RbYTe<sub>2</sub> in P6<sub>3</sub>/mmc, no. 194; r2SCAN+rVV10; K<sub>0</sub> 32 GPa
B2 CoGa in Pm-3m; r2SCAN, with independent particles; Im(ñ) of the film at 193 nm 2.99; film n at 193 nm 3.05
RaCaDy4O8 in Pmc21; PBE0 (remark: 4f levels left out); theoretical E<sub>g</sub>^dir 5.78 eV; theoretical electronic band gap E<sub>g</sub> with SOC included 5.74 eV
ScCoRu in Imma, no. 74; revTPSS; largest site-resolved magnetic moment 0.93 μB; magnetization 0.00 T; magnitude of the spin polarization at the Fermi level 0.00 %; energy gain of the FM state over the most stable alternative spin configuration -11 meV per magnetic atom
alpha-CdSO4 in Pmn21; r2SCAN+rVV10; theoretical E<sub>gap</sub> 4.0 eV
BaNb2O6 in Pbam; r2SCANh; theoretical E<sub>g</sub>^dir 4.49 eV; theoretical electronic band gap E<sub>g</sub> with SOC included 3.94 eV; ρ 5.61 g/cm^3; decomposition energy (negative if stable) -54 meV per atom [experimental value: BaNb2O6 (C2221): band gap = 3.84 eV (powder, diffuse reflectance), band gap = 3.77 eV (powder, diffuse reflectance); BaNb2O6 (orthorhombic): density = 5.44 g/cm³ (298 K)]
MnPt<sub>6</sub>Cu in Fm-3m, no. 225; DFT (r2SCAN); volume 15 A^3/atom
Ba<sub>2</sub>CuS<sub>3</sub> in Immm, no. 71; DFT (r2SCAN); shear modulus G 27 GPa; Young's modulus E 68 GPa